According to r2SCAN meta-GGA, the Li-Sc compound Li5Sc3 (P4/mmm) has a volume of 22.3 Å³/atom.

According to r2SCAN meta-GGA, rhodium monohydride (RhH) (F-43m) has a volume of 8.8 Å³/atom.

At the r2SCAN meta-GGA level, RbIrSi (rubidium iridium silicide) (P4/nmm) shows a volume of 31.9 Å³/atom.

At the DFT (PBEsol) level, the Re-Pt-Cu compound RePt6Cu2 (P-3m1) shows a volume of 14.2 Å³/atom.

According to r2SCAN+rVV10, NiGaSi2 (nickel gallium silicide) (P3m1) has a volume of 15.4 Å³/atom.

At the r2SCAN meta-GGA level, La2Yb2Sb3 (I4/mmm) shows a volume of 32.8 Å³/atom.

At the r2SCAN+rVV10 level, CaZnH4 (calcium zinc hydride) (I-42m) shows a volume of 11.5 Å³/atom.

According to r2SCAN meta-GGA, defect chalcopyrite mercury gallium selenide has a volume of 26.1 Å³/atom.

According to r2SCAN+rVV10, Sr2TaO4 (strontium tantalum oxide) (I4/mmm) has a volume of 14.4 Å³/atom.

According to r2SCAN+rVV10, potassium antimonide (K3Sb) (P6_3/mmc) has a volume of 42.0 Å³/atom. In experiments on it, the volume is 42.02 Å³/atom (diffraction).

At the r2SCAN meta-GGA level, platinum dioxide (PtO2) (Pnma) shows a volume of 11.3 Å³/atom.

According to r2SCAN meta-GGA, ordered NaCd0.75Zn0.25F3 (R3) has a volume of 13.7 Å³/atom.